ordered Mg₀.₂Zn₀.₈O (R3m), at 20 GPa | PBE | calculated direct gap E_g,dir 1.066 eV; vs experiment: Mg0.2Zn0.8O (alloy, Fm-3m): smallest direct gap 4.73 eV (film, abstract says band gap)
ordered Ge₂.₅Si₀.₅N₄ (R3̄m), (0001) biaxial strain, ε = +2% | PBE+D3(BJ) | calculated direct gap E_g,dir 1.931 eV
cubic perovskite PbZrO₃, initial space group: Pm-3m | PBEsol | calculated direct gap E_g,dir 2.367 eV
Cs₂HfS₃ (P2₁/m) | WC | calculated direct gap E_g,dir 1.442 eV
ordered Hf₀.₅Zr₀.₅SiO₄ (I4̄m2) | PBE0@PBE | calculated direct gap E_g,dir 8.289 eV
CdSn₅O₆ (P4mm) | rev-vdW-DF2 | calculated direct gap E_g,dir 1.052 eV
Ba₈Sb₄OH₂ (I4/mmm), (001) biaxial strain, ε = -1.2% | PBEsol | calculated direct gap E_g,dir 0.459 eV
InAl₂N₃ (Cm), (010) biaxial strain, ε = +2.4% | PBEsol | calculated direct gap E_g,dir 1.310 eV